Calculated properties

Crystal & Space group & Case & Theory & Remark & Result & experiment \\
\hline
ScMnFe4 & F-43m & Mo substituting for Fe, 25% Mo & LDA & - & mean density of states in a window of roughly ±0.4 eV centred on E_F 1.125 states/eV per atom; spin polarisation near the Fermi level -6.21 %; total spin magnetic moment of the cell 5.759 μ_B; highest spin moment of any atom 2.676 μ_B & - \\
hexagonal magnesium monosulfide(10-10) surface & P63mc, #186 & t_film = 10.4 Å & r2SCAN+D3(BJ) & doubtful: it includes the strain energy of another functional's geometry & surface energy γ 1.12 J/m2 & - \\
cubic CoGaPtSc(110) surface & F-43m, #216 & t_film = 8.7 Å & mTASK & - & mean density of states in a window of roughly ±0.2 eV centred on E_F 0.293 states/eV per atom; spin polarisation near the Fermi level -0.19 %; highest spin moment of any atom 1.757 μ_B & - \\
NbRu2Al & Fm-3m & - & BLYP & - & mean density of states in a window of roughly ±0.4 eV centred on E_F 0.138 states/eV per atom & - \\
scheelite lutetium vanadate & - & - & DD-r2SCANH & - & theoretical electronic band gap 5.02 eV & LuVO4 (I41/amd): band gap 3.87 eV (luminescence excitation spectra) \\
Ga3AlN2As2 & Cm & neutral Al interstitial, 32-atom cell, from the pure elements & LDA & doubtful: it includes the strain energy of another functional's geometry & energy of formation 0.17 eV & - \\
HgS2Zn & - & (11-20)-oriented film, ca. 8 Å thick, in the ordered crystal's own setting, outermost S sites occupied by Se & PBEsol & - & ionization energy 5.72 eV & - \\
hexagonal IrSi15Y8 & P-6m2, #187 & - & optB88-vdW & - & mean density of states in a window of roughly ±0.4 eV centred on E_F 0.404 states/eV per atom & - \\